DFT results

Formula & Symmetry & experimental value & Functional & Remark & top zone-centre optical mode [1/cm] \\
\hline
rock-salt CaO & Fm-3m & highest zone-centre phonon = 311 cm⁻¹ & r2SCAN0 & without LO-TO splitting & 296 \\
wolframite-type MgWO$_4$ & - & highest zone-centre phonon = 916.8 cm⁻¹ (wolframite, single crystal, Raman scattering) & DFT-r2SCAN & without LO-TO splitting & 921 \\
pyroxene CaCoGe$_2$O$_6$ & - & - & r2SCAN+U & without LO-TO splitting & 835 \\
tetragonal DyNbO$_4$ & - & - & DFT-r2SCAN & without LO-TO splitting & 803 \\